Simulation summary

| Crystal | Symmetry | System | measured | Theory | Remark | Result |
|---|---|---|---|---|---|---|
| Fe2CoPt | Pmmm | - | - | PBEsol | - | near-Fermi-level density of states (DOS, window half-width ≈ 0.2 eV) 1.082 states/eV per atom; Fermi-surface average of vF 2.954 10⁵ m/s; spin polarisation in the vicinity of the Fermi level -53.41 %; maximum local spin moment 2.660 Bohr magnetons |
| wurtzite BN | - | +1% axial strain in the [11-20] direction | BN (hexagonal (layered), P63/mmc): smallest direct gap = 6.42 eV (film, 300 K, photocurrent excitation spectroscopy) | PBE | - | theoretical minimum vertical band gap 8.193 eV |
| MgBiVO5 | P2_1/c | biaxial ε∥ = +1.6%, (001) plane | - | PBEsol | doubtful | hole conductivity effective mass (directional harmonic mean) 2.131 m0 |
| ordered TlGaSe1.5Te0.5 | R3m | - | - | optB88-vdW | doubtful: it includes the strain energy of another functional's geometry | enthalpy of formation -0.28 eV/atom |